Simulation summary

At the DFT (PBEsol) level, Th7Ni3As14 [Imm2, no. 44] (compare: mixture) shows a PBEsol band gap of 0.00 eV.
According to DFT (PBEsol), KPbF3 [R3c, no. 161] (compare: mixture) has a PBEsol band gap of 3.88 eV.
According to DFT (PBEsol), Li2BeO2 [Iba2, no. 45] (compare: structure) has a PBEsol band gap of 5.99 eV.
According to DFT (PBEsol), Ti2RhIrBi2 [P-4m2, no. 115] (compare: mixture) has a PBEsol band gap of 0.76 eV.
According to DFT (PBEsol), Cd2Pt2O7 [Fd-3m, no. 227] (compare: mixture) has a PBEsol band gap of 0.00 eV.
At the DFT (PBEsol) level, NbRhGe [Pnma, no. 62] (compare: elements) shows a PBEsol band gap of 0.00 eV.
Experimentally, Ba2BiTaO6 (R-3) has a band gap of 3.2 eV (film, 40 nm, optical absorption). At the DFT (PBEsol) level, Ba2BiTaO6 [R-3, no. 148] (compare: mixture) shows a PBEsol band gap of 2.46 eV.
At the DFT (PBEsol) level, Rb2CaH4 [I4/mmm, no. 139] (compare: mixture) shows a PBEsol band gap of 3.11 eV.
According to DFT (PBEsol), BaRh2Zn [R-3m, no. 166] (compare: structure) has a PBEsol band gap of 0.00 eV.
In experiments on TiBe2 (Fd-3m), the band gap is 0 eV (a metal, no gap). According to DFT (PBEsol), TiBe2 [Fd-3m] (compare: elements) has a PBEsol band gap of 0.00 eV.
At the DFT (PBEsol) level, BaZn2 [Imma, no. 74] (compare: mixture) shows a PBEsol band gap of 0.00 eV.
According to DFT (PBEsol), W4MoC5 [P-6m2] (compare: mixture) has a PBEsol band gap of 0.00 eV.